DFT results

DFT (PBEsol) predicts that ScGeNO2 [Imma] has a volume per atom of 10 Å3/atom.
DFT (PBEsol) predicts that Ta4AuC2As [P-6m2] has a volume per atom of 14 Å3/atom.
DFT (r2SCAN) gives ScRhGaAl4 [P4/mmm] a volume per atom of 17 Å3/atom.
AM05 gives Pb3CdS4 [P-43m] a volume per atom of 33 Å3/atom.
MS1 predicts that CoNi [Pm-3m] has a volume per atom of 11 Å3/atom.
DFT (r2SCAN) gives rhombohedral LaNiO3 a volume per atom of 11 Å3/atom. Experiment gives it a volume of 11.25 Å³/atom (diffraction).
r2SCAN+D3(BJ) gives ordered Sn2Ge2H3Cl5 [P-1] a volume per atom of 25 Å3/atom.
DFT (PBEsol) predicts that anti-CdI2-type CTa2 (at 5 GPa) has a volume per atom of 13 Å3/atom. In experiments on CTa2 (P-3m1) at ambient pressure, the volume is 13.77 Å³/atom (293 K, diffraction).
PET-OMat-S (machine-learned potential) predicts that CrVO4 [Cmmm] has a volume per atom of 10 Å3/atom. In the lab, CrVO4 (Cmcm) shows a volume of 11.38 Å³/atom (diffraction).
DFT (PBEsol) predicts that TiWAl10 [P312] (+1.5% biaxial strain in the (0001) plane) has a volume per atom of 16 Å3/atom.
LAK predicts that ZrCu2Sn [P6_3/mmc] has a volume per atom of 18 Å3/atom.
hybrid DFT (HSE06) gives alpha-quartz GeO2 [P3121] (-2% uniaxial strain along [0001]) a volume per atom of 14 Å3/atom. In the lab, unstrained GeO2 (P3121) shows a volume of 13.54 Å³/atom (298 K, diffraction).
rev-vdW-DF2 gives PtSeBr [C2/m] (remark: doubtful: it relaxed to a cell whose proportions differ from the given one's by over 8%) a volume per atom of 25 Å3/atom.
DFT (PBEsol) predicts that La3Ga5SnO14 [P321] (-1% biaxial strain in the (0001) plane) has a volume per atom of 13 Å3/atom. In the lab, unstrained La3Ga5SnO14 (P321) shows a volume of 13.19 Å³/atom (diffraction).
DFT (PBEsol) gives BeZn3Se4 [P-43m] (+3% uniaxial strain along [001]) a volume per atom of 21 Å3/atom.
DFT (PBEsol) predicts that LiNi5 [Cmmm] has a volume per atom of 10 Å3/atom.
SevenNet-0 (machine-learned potential) gives Bi2MnAlO6 [P4/mmm] a volume per atom of 12 Å3/atom.
SevenNet-0 (machine-learned potential) predicts that La2Hf2O5Se2 [I4/mmm] (-1.5% biaxial strain in the (001) plane) has a volume per atom of 18 Å3/atom.
DFT (PBEsol) predicts that BaZn2 [C2/c] has a volume per atom of 24 Å3/atom.
DFT (r2SCAN) gives Ti2Mo2CN [Imm2] (-3% biaxial strain in the (100) plane) a volume per atom of 12 Å3/atom.
r2SCAN+rVV10 gives CoRu5Sn6 [C2/m] a volume per atom of 19 Å3/atom.
DFT (r2SCAN) predicts that Rb2CuVCl6 [P-3m1] has a volume per atom of 25 Å3/atom.
BLYP gives titanium(III) phosphide [Fm-3m] a volume per atom of 16 Å3/atom.
hybrid DFT (HSE06) gives Cu3Au-type Pt3Sn a volume per atom of 16 Å3/atom. Measurements on it find a volume of 16.00 Å³/atom (diffraction).